Computed values

[PET-OMAD-S (machine-learned potential)] tungsten molybdenum oxide (W3MoO12) (space group Pmm2), under uniaxial strain of +1.2% in the [010] direction: E_strain = 1.228 meV per atom, uniaxial stress σ (positive in tension) = 2.402 GPa
[SCAN] Ga3PAs2 (space group P3m1): calculated band-gap energy = 1.18 eV
[PBE] tetragonal Ruddlesden-Popper Sr3Hf2O7: calculated band-gap energy = 3.79 eV
[PBE] molybdenum tungsten oxide (MoWO5) (space group Amm2), with the lattice vectors of HfWO5: mean density of states in a window of roughly ±0.2 eV centred on EF = 0.335 states/eV per atom
[PBE+D3(BJ)] Mo4 Se5 Te3 (space group P3m1): V/N = 21.3 A^3/atom
[PBE] WMoO6, sheet, +2.4% uniaxial strain along a shortest lattice vector, other dimensions held (remark: doubtful): ionisation energy = 8.09 eV
[PBEsol] S5 Sb1 Ta1 (space group I4mm): ρ_calc = 3.333 g/cm³, mean NN distance = 2.352 Å, lattice constant a = 6.060 Å, unit cell dimension c = 12.56 Å, average distance from the S site to its 2 nearest neighbors = 2.570 Å
[PBEsol] Ce1 O1 P1 Ru1 (space group P4/nmm), external pressure of 5 GPa: V/N = 15.0 A^3/atom
[optB88-vdW] NiAu intermetallic (space group R-3m): mean density of states in a window of roughly ±0.2 eV centred on EF = 1.254 states/eV per atom, avg. Fermi velocity vF = 2.903 10⁵ m/s, spin polarisation of the electronic states near the Fermi level = -65.97 %, maximum site-projected spin moment = 0.415 μB
[LDA] Tl3SbS3 (space group R3m) (remark: doubtful): harmonic mean of the directional hole effective masses = 0.479 m_0 [observed: hole mass = 0.196 m_e (light holes, 10 K, from exciton line shapes in wavelength-modulated reflection)]
[HSEsol] Ge1 Te1, 2D form: electron affinity χ = 3.38 eV
[PBEsol] As3 Ga3 In1 P1 (space group Pm), under uniaxial strain of -2.25% in the [010] direction: distance from In to its farthest first-shell neighbor = 2.580 Å, mean transverse strain ε_trans = 0.539 %
[rev-vdW-DF2] NbWMo2Se8 (space group P-6m2), -1.5% uniaxial strain along [1-100]: calculated band-gap energy = 0.00 eV
[EAM (force field)] L12 TiNi3 (space group Pm-3m) (remark: without LO-TO splitting): highest-frequency Γ mode without LO–TO splitting = 339 cm⁻¹
[MACE-MPA-0 (machine-learned potential)] K1 Na1 Nb1 O6 Ta1 (space group R3): min. optical phonon freq. at Γ (imag. as negative) = 118.8 cm⁻¹
[PBEsol+U] Ge1 O4 Sn1 (space group Cmmm): V/N = 11.1 A^3/atom